First-principles data

formula  space group  case  functional  remark  result  observed
Al2AsSb  P3m1, No. 156  -1% [1-100] uniaxial strain  PET-OMAD-S+D3(BJ) (machine-learned potential)  without LO-TO splitting  top zone-centre optical mode 365 cm⁻¹  -
cubic CsPbBr3  Pm-3m  +1.6% uniaxial strain along [111]  GW (G₀W₀@LDA)  -  computed minimum direct band gap 2.690 eV  -
tetragonal scheelite NaO4I  -  under an applied pressure of 12 GPa  LDA  -  cell volume per atom 10.9 Å^3/atom  NaO4I (I41/a) at ambient pressure: volume = 14.18 Å³/atom (diffraction)
TiRuSr2O6  I4/m, No. 87  -  PBE  -  total magnetic moment per atom 0.19 μB per atom  -